PBEsol gives Sr₂ZnAgP₂ (strontium zinc silver phosphide) in P-6m2, hexagonal a computed band gap of 0.00 eV.

HSE12s gives Ag2In2TeSe3 in C2 a computed band gap of 1.05 eV.

HSE06 gives intermetallic CuSn₄ in Ccce, orthorhombic a computed band gap of 0.00 eV.

evGW0@r2SCAN predicts that Al₅P₂AsSb₂ in R3m, rhombohedral has a computed band gap of 1.05 eV.

r2SCAN+SOC predicts that Sr₂LaFeO₆ (strontium lanthanum iron oxide) in Fm-3m, cubic (remark: not the ground state) has a computed band gap of 0.96 eV.

HSE06 gives Pb2AlNbO6 in Fm-3m a computed band gap of 3.67 eV.

LDA gives TiW₂C₂ (titanium tungsten carbide) in Immm, orthorhombic a computed band gap of 0.00 eV.

DD-r2SCANH gives 2H-SiC in P6₃mc, hexagonal (-1.5% biaxial strain in the (11-20) plane) a computed band gap of 3.44 eV. In experiments on unstrained SiC (2H, P63mc), the band gap is 3.3 eV (indirect).

evGW0@PBEsol predicts that ZrGe2O6 in P-31m has a computed band gap of 5.84 eV.

QSGW gives PbMnF6 in R-3m a computed band gap of 6.82 eV.

SCAN predicts that α-SnSe has a computed band gap of 0.84 eV. In the lab, it shows a band gap of 0.9 eV (orthorhombic GeS type).

HSE06 gives PbSi₃ (lead silicide) in C2/m, monoclinic (on the lattice of GeSi3) a computed band gap of 0.00 eV.

HSE06 predicts that Tl₂HSBr in P2₁/m, monoclinic (+1% uniaxial strain along [100]) has a computed band gap of 2.44 eV.

PBEsol gives AuInS2 in I-42d (on the lattice of AgInS2) a computed band gap of 0.00 eV.

r2SCAN gives NbWTi₂Si₄ (niobium tungsten titanium silicide) in Pmm2, orthorhombic a computed band gap of 0.00 eV.

MS-B86bl predicts that spinel Ni₂GeO₄ (at 8 GPa) has a computed band gap of 1.78 eV.

HSE06+D3 predicts that CuAlTe₂ (copper aluminum telluride) in Pm, monoclinic (remark: doubtful) has a computed band gap of 1.46 eV. In experiments on CuAlTe2 (I-42d), the band gap is 2.06 eV.

HSE06 predicts that GaAl4N5 in I4/m (+1% uniaxial strain along [001]) has a computed band gap of 4.73 eV.

HSE06 predicts that intermetallic Mn₂CoGa in F-43m, cubic (+1.2% biaxial strain in the (001) plane) has a computed band gap of 0.00 eV. In experiments on unstrained Mn2CoGa (F-43m), the band gap is 0 eV (metallic, no gap).

DD-r2SCANH predicts that MgCd₅Se₆ (magnesium cadmium selenide) in P3m1, trigonal has a computed band gap of 2.23 eV.

HSE06 gives LiMnCl6 in C2/m a computed band gap of 1.16 eV.

LC-ωPBE predicts that Zn₂SiO₄ in Cmc2₁, orthorhombic has a computed band gap of 9.91 eV. Measurements on Zn2SiO4 (willemite, R-3) find a band gap of 5.4 eV.

HSE06+D3 predicts that SeS₃ in P1, triclinic has a computed band gap of 2.61 eV.

rev-vdW-DF2 predicts that B6Ge in R-3m has a computed band gap of 0.00 eV.